DFT results

TaRh₂B₂ (Cc) by DFT-r2SCAN → volume 11.2 A^3/atom
LiClF₂ (C2) by DFT-r2SCAN → volume 14.9 A^3/atom
LiMgZn3P3 (Cm) by DFT-r2SCAN → volume 17.6 A^3/atom
ScZr₅Sn₂ (I4/mmm) by DFT-r2SCAN → volume 22.2 A^3/atom
RbKSn₄ (Cm) by DFT-r2SCAN → volume 35.4 A^3/atom
NaAlSi (P4/nmm) by DFT-r2SCAN → volume 20.6 A^3/atom [experiment: volume = 21.03 Å³/atom (diffraction)]
PtZnSi (F4̄3m) by DFT-r2SCAN → volume 16.3 A^3/atom
marcasite-type RuP₂ by DFT-r2SCAN → volume 14.6 A^3/atom [experiment: volume = 14.42 Å³/atom (diffraction)]
Zn₂As₃Br (Cc) by DFT-HSE06 → volume 25.2 A^3/atom
Mg₃(BO₃)F₃ (P6₃/m) by DFT-r2SCAN → volume 10.4 A^3/atom [experiment: volume = 10.41 Å³/atom (diffraction)]
KBa4Nb3S12 (P-1) by DFT-r2SCAN → volume 31.9 A^3/atom
Li2Ca2S3 (R-3m) by r²SCAN+rVV10 → volume 19.6 A^3/atom
PbHgI₄ (C2/m) by rev-vdW-DF2 → volume 39.6 A^3/atom
Zn₂MoO₄Br₂ (C2) by r²SCAN+D4 → volume 22.6 A^3/atom
ScTe₂O₅Cl (P1̄) by r²SCAN+rVV10 → volume 17.4 A^3/atom
Na₃AlP₂ (Ibam) by r²SCAN+rVV10 → volume 22.0 A^3/atom [experiment: volume = 22.63 Å³/atom (diffraction)]
RbSn₂F₅ (Fmm2) by r²SCAN+rVV10 → volume 17.6 A^3/atom
PbHfO₃ (I4cm) by DFT-r2SCAN → volume 14.1 A^3/atom [experiment: PbHfO3 (Pbam): volume = 13.97 Å³/atom (diffraction)]
HfO (P-62m) by DFT-r2SCAN → volume 12.4 A^3/atom
Na₂Pb₂O₃ (C2) by DFT-r2SCAN → volume 18.2 A^3/atom
LiMgSi (P6̄2m) by DFT-r2SCAN → volume 16.8 A^3/atom
K₂ThO₃ (C2/m) by DFT-r2SCAN → volume 18.6 A^3/atom
AgFeSe₂ (Pmc2₁) by DFT-r2SCAN → volume 24.0 A^3/atom
SrHCl (P4/nmm) by r²SCAN+D3 → volume 19.2 A^3/atom [experiment: volume = 19.50 Å³/atom (diffraction)]